First-principles data

Calculations on PtPdFeMn in Pmm2, no. 25 (on the lattice of MnFePdNi) with LDA yield a magnetic moment per atom of 1.1 Bohr magnetons per atom.
With revPBE, we obtain for spinel CdY2Se4 in Fd-3m, no. 227 (remark: doubtful: it includes the strain energy of another functional's geometry) an E_form of -1.5 eV/atom.
Calculations on Al4Ni3Co in R-3m, no. 166 (-1.5% biaxial strain in the (0001) plane) with EAM (force field) yield a cell volume per atom of 11 Å3/atom.
Calculations on hcp Ag with vdW-DF yield a lowest optical-branch frequency at the BZ center (negative for an imaginary mode) of 59.64 1/cm.
Calculations on cristobalite SiO2 in P41212, no. 92 with WC (remark: doubtful: it includes the strain energy of another functional's geometry) yield an E − E(P6222) of -17.40 meV per atom.
With GGA-PBEsol, we obtain for Au2O3 in Fdd2, no. 43 a lattice constant a of 10.47 angstrom, a lattice parameter b of 12.81 angstrom, a cell length c of 3.910 angstrom, a density of 11.19 g/cm3, an average distance from each atom to its closest neighbor of 1.979 angstrom and a minimum distance from O to its nearest neighbors of 1.959 angstrom. In the lab, it shows a = 10.52, b = 12.827, c = 3.838 Å (diffraction, on the paper's own axes) and a density of 11.33 g/cm³.
Calculations on TiHfO4 in P-4m2, no. 115 (on the lattice of HfZrO4) with GGA-PBEsol (remark: without LO-TO splitting) yield a highest optical phonon frequency at Γ of 636 1/cm.
Calculations on rhombohedral FeBiO3 in R3c, no. 161 with HSE06 yield a computed direct gap E_g,dir of 3.378 eV and a maximum local spin moment of 4.111 μ_B. As measured, it has an ordered moment of 3.7 μB (perovskite, for Fe, neutron diffraction).
Calculations on LiY6In in P-6m2, no. 187 (on the lattice of CaY6Li) with PET-MAD-S 1.6 (machine-learned potential) yield a Hill shear modulus of 15.74 GPa, a polycrystalline Young's modulus (Hill) of 39.78 GPa, an elastic stiffness constant C11 of 53.69 GPa, an elastic stiffness constant C12 of 18.97 GPa, an elastic stiffness constant C13 of 13.07 GPa and an elastic stiffness constant C33 of 54.79 GPa.
With GW (G0W0 from LDA), we obtain for wurtzite AlN in P63mc, no. 186 a computed VBM–CBM gap of 6.0 eV. Experiment gives it a band gap of 6.2 eV (wurtzite, 298 K).
Calculations on a freestanding sheet of W3MoO8 with HSEsol yield a computed direct gap E_g,dir of 2.680 eV.
Calculations on ZnLi in Fd-3m, no. 227 with LDA yield a lattice constant a of 5.949 angstrom, a density of 4.564 g/cm3, an average distance from each atom to its closest neighbor of 2.576 angstrom and a closest interatomic contact involving zinc of 2.576 angstrom. Experiment gives ZnLi (Fd-3m) a = 6.222 Å (NaTl type (B32)).
With GGA-PBEsol, we obtain for Al2NP in P3m1, no. 156 (on the lattice of Ga2NP) an average distance from each atom to its closest neighbor of 2.069 angstrom and a mean distance between the Al site and its first-shell neighbors of 2.154 angstrom.
Calculations on wurtzite CdO in P63mc with PET-OMAD-S (machine-learned potential) yield a lowest optical-branch frequency at the BZ center (negative for an imaginary mode) of 48.16 1/cm.
With MACE-MPA-0 (machine-learned potential), we obtain for La2GaAlS6 in P4/mmm (remark: without LO-TO splitting) a highest optical phonon frequency at Γ of 389 1/cm.
With SCAN, we obtain for HgTi3 in Pm-3m an E_form of -0.2 eV/atom.
With GGA-PBE, we obtain for LiSbO2 in R-3m, no. 166 an E_form of -1.3 eV/atom.
With GW (G0W0 from PBE), we obtain for TiSiC2 in R3m, no. 160 (+2% uniaxial strain along [0001]) a computed direct gap E_g,dir of 1.846 eV.
Calculations on wurtzite CdSe in P63mc, no. 186 with WC yield a computed VBM–CBM gap of 0.5 eV. Experiment gives CdSe (P63mc) a band gap of 1.8 eV (0 K).
Calculations on delafossite TaAgN2 in R-3m, no. 166 with GGA-PBE (remark: doubtful) yield a static ε_r of 149.
With GGA-PBE, we obtain for CrNaP2S7 in C2, no. 5 (+2.4% biaxial strain in the (001) plane) a magnetic moment per atom of 0.3 Bohr magnetons per atom.
Calculations on hexagonal InN (+1.5% biaxial strain in the (0001) plane) with TPSS yield a lowest optical-branch frequency at the BZ center (negative for an imaginary mode) of 84.23 1/cm.
With HSE06@PBE, we obtain for Cs4BiNbBr12 in R-3m (on the lattice of Cs4BiNbI12) a computed VBM–CBM gap of 2.1 eV.
Calculations on Ga3AlN3Sb in P3m1 with rev-vdW-DF2 yield a lattice constant a of 3.167 angstrom, a cell length c of 13.96 angstrom, a density of 5.480 g/cm3, an average distance from each atom to its closest neighbor of 2.037 angstrom, a minimum distance from Al to its nearest neighbors of 1.898 angstrom and a longest Al–neighbour distance in the first coordination sphere of 1.917 angstrom.